At the r2SCAN level, orthorhombic Ru<sub>2</sub>CuAu (Pmm2, no. 25) shows a maximum local magnetic moment of 0.45 μ_B, a magnetisation μ<sub>0M</sub> of 0.00 T, a magnitude of the spin polarisation of the Fermi-level density of states of 0.0 % and an energy by which FM order is favored over the best competing order of -1 meV per magnetic atom.
At the HSEsol level, chalcopyrite CuGaTe<sub>2</sub> (I-42d, no. 122) shows a computed smallest direct band-gap energy E<sub>g</sub>,dir of 1.40 eV, a computed band gap including spin-orbit coupling of 1.15 eV, a ρ of 6.05 g/cm3 and a signed distance to the hull of all other phases (positive above) of -73 meV/atom. When it is measured, the band gap is 1.23 eV (chalcopyrite) and the density is 5.99 g/cm³ (chalcopyrite).
According to r2SCAN, Lu4In2O (I4/mmm) has a modulus of rigidity of 48.8 GPa and an elastic modulus of 121 GPa.
At the r2SCAN level, Pa3Ge (Pm-3m) shows a computed band gap of 0.0 eV.
According to rev-vdW-DF2, orthorhombic CaTaS<sub>3</sub> (Cmcm, no. 63) has a formation enthalpy of -1.4 eV atom⁻¹.
According to PBE, TaV2B6 (P6/mmm) has a cell volume per atom of 8 Å³ per atom.
According to r2SCAN, trigonal LiLaO<sub>2</sub> (P3m1, no. 156) has a cell volume per atom of 16 Å³ per atom.
At the r2SCAN level, Y2Rh3Si5 (C2/c) shows a cell volume per atom of 16 Å³ per atom.
At the r2SCAN level, tetragonal BaGdMo<sub>2</sub>N<sub>5</sub> (P4/mmm, no. 123) shows a formation enthalpy of -1.0 eV atom⁻¹.
At the HSEsol level, Sr2NF (R-3m) shows a computed smallest direct band-gap energy E<sub>g</sub>,dir of 2.80 eV, a ρ of 4.73 g/cm3 and a signed distance to the hull of all other phases (positive above) of -46 meV/atom.
At the r²SCAN+rVV10 level, rhombohedral Li<sub>4</sub>SrBi<sub>2</sub> (R-3m, no. 166) shows a magnetic moment of 0.0 μ_B/atom.
According to r²SCAN+U, orthorhombic MnOF (Pnma, no. 62) has a magnetic moment of 0.0 μ_B/atom.
At the r2SCAN level, orthorhombic Cr<sub>2</sub>NCl (Pna2<sub>1</sub>, no. 33) shows a computed band gap of 0.0 eV.
At the r2SCAN level, RuK$_{2}$SbO$_{6}$ (R$\bar{3}$) shows a maximum local magnetic moment of 1.38 μ_B, a magnetisation μ<sub>0M</sub> of 0.00 T and an energy by which FM order is favored over the best competing order of -260 meV per magnetic atom.
At the HSE06 level, orthorhombic AlSi<sub>2</sub>P<sub>5</sub> (Cmc2<sub>1</sub>, no. 36) shows a computed band gap of 0.0 eV.
According to PBE+U, monoclinic LiCrVO<sub>3</sub> (C2/m, no. 12) has a formation enthalpy of -2.3 eV atom⁻¹.
At the r2SCAN level, KBaTa2O6 (Fm-3m) shows a bulk elastic modulus of 203 GPa.
At the PBE level, NiAs-type VTe (P6<sub>3</sub>/mmc, no. 194) shows a magnetic moment of 0.0 μ_B/atom.
According to r²SCAN, from the Fermi surface, NbIn7S2 (P-6m2) has a ⟨ω<sub>p</sub>⟩ of 5.95 eV.
According to r²SCAN+rVV10, tetragonal CsHoS<sub>2</sub> (I4/mcm, no. 140) has a cell volume per atom of 32 Å³ per atom.
According to r2SCAN, hexagonal RbBaAs (P6<sub>3</sub>/mmc, no. 194) has a cell volume per atom of 35 Å³ per atom.
According to PBE, monoclinic Cs<sub>5</sub>Au<sub>2</sub>Bi (Cm, no. 8) has a computed smallest direct band-gap energy E<sub>g</sub>,dir of 0.34 eV.
At the r2SCAN level, Y3CHSe2 (P63/mmc) shows a r2SCAN electronic dielectric constant of 9.83.
According to r2SCAN, rhombohedral MoF<sub>3</sub> (R-3c, no. 167) has a cell volume per atom of 14 Å³ per atom. Measurements on it find a volume of 14.10 Å³/atom (diffraction).
At the HSEsol level, hexagonal BaS (P6<sub>3</sub>/mmc, no. 194) shows a cell volume per atom of 32 Å³ per atom. Measurements on BaS (Fm-3m) find a volume of 32.58 Å³/atom (diffraction).
At the PBE level, cubic Mn<sub>3</sub>Be (Pm-3n, no. 223) shows a magnetic moment of 0.0 μ_B/atom.
According to r2SCAN, Cs2Ni3Tl2In5 (P6/mmm) (no spin) has a cell volume per atom of 31 Å³ per atom.
At the r²SCAN+rVV10 level, ErHTe (P-6m2) shows a cell volume per atom of 19 Å³ per atom.
According to HSEsol, monoclinic ordered ZrI<sub>1.25</sub>Br<sub>0.75</sub> (Pm, no. 6) has a computed smallest direct band-gap energy E<sub>g</sub>,dir of 0.92 eV, a ρ of 5.70 g/cm3 and a signed distance to the hull of all other phases (positive above) of 18 meV/atom.
According to r2SCAN, hexagonal Er<sub>3</sub>NiGa<sub>3</sub>Si<sub>2</sub> (P-62m, no. 189) (remark: 4f moments left out) has a magnetic moment of 0.0 μ_B/atom.
According to r²SCAN+rVV10, tetragonal BaY<sub>2</sub>Mo<sub>2</sub>O<sub>3</sub>N<sub>4</sub> (I4/mmm, no. 139) has a ρ of 6.52 g/cm3, a signed distance to the hull of all other phases (positive above) of 120 meV/atom, a cohesive energy E<sub>c</sub> of 6.18 eV atom⁻¹ and a DOS at E<sub>F</sub> of 0.14 per eV per atom.
At the PBE level, CaRu2Ge2 (Fddd) shows a magnetic moment of 0.0 μ_B/atom.